Simulation summary

r2SCAN gives Sr2Si2AsP3 [C2] a theoretical energy gap of 1.50 eV.
rVV10 predicts that MgSnZn2O4 [Pmm2] has a lowest zone-center optical phonon frequency (negative if imaginary) of 85.15 cm-1.
PET-MAD-S 1.6+D3(BJ) (machine-learned potential) predicts that Ca3Cd2Cu2As4 [P-3m1] (ε_biax = -2.25% in the (11-20) plane, all other strains zero) has a lowest zone-center optical phonon frequency (negative if imaginary) of 51.81 cm-1.
r2SCAN gives HgZn4S5 [I-4] an electron effective mass m* of 0.18 mₑ.
r2SCAN predicts that CsCuC2 [P4/mmm] has a lowest zone-center optical phonon frequency (negative if imaginary) of 28.55 cm-1, an average ε∞ of 3.542 and a directionally averaged long-wavelength refractive index of 1.882.
PBEsol0 predicts that In5GaP5As [P3m1] (-1% biaxial strain in the (11-20) plane) has a theoretical energy gap of 1.53 eV.
r2SCAN+rVV10 predicts that SrPtAl2Si [I4mm] (remark: doubtful: it includes the strain energy of another functional's geometry) has a formation energy from the elements of -0.84 eV per atom.
MACE-MPA-0 (machine-learned potential) gives AlSn3Cu2 [Fmm2] a volume per atom of 19.9 A^3/atom.
r2SCAN gives ordered Ba2SiSe1.5S2.5 [P1] a maximum phonon frequency at Γ (simulation cell) of 526.3 cm-1 and an energy of mixing ΔE_mix (reference states: Ba2SiSe4 and Ba2SiS4, both in space group P21/m) of 18.44 meV atom⁻¹.
PET-OMAD-S (machine-learned potential) predicts that Mg4TeO7 [R3] (remark: doubtful: the cell and its end members may not have kept one structure) has an energy of mixing ΔE_mix (reference states: MgO2 and MgTe2, both in space group Pa-3) of 238.9 meV atom⁻¹.
When unstrained Fe3O4 (Fd-3m) is measured, the volume is 10.56 Å³/atom (diffraction). HSE06 predicts that magnetite (Fe3O4) [Fd-3m] (+1.5% uniaxial strain along [001]) has a volume per atom of 10.8 A^3/atom.
OFR2 gives CaGa2SiP3N [Cm] an electron effective mass m* of 0.18 mₑ.
SevenNet-0 (machine-learned potential) gives Nb11Ru [Immm] (remark: without LO-TO splitting) a highest-frequency Γ mode without LO–TO splitting of 162 cm-1.
LDA predicts that PdAgC2 [R-3m] has an electronic DOS in a window of about ±0.2 eV centered on the Fermi energy of 0.491 states/eV per atom and an average vF of 3.717 10⁵ m/s.
LDA (VWN) predicts that PdAg3 [Pm-3m] (remark: doubtful) has an electronic DOS in a window of about ±0.2 eV centered on the Fermi energy of 0.275 states/eV per atom.
HSE06 gives Hf2CrN3 [Immm] (-0.75% biaxial strain in the (001) plane) a net spin moment of 0.46 μB per atom.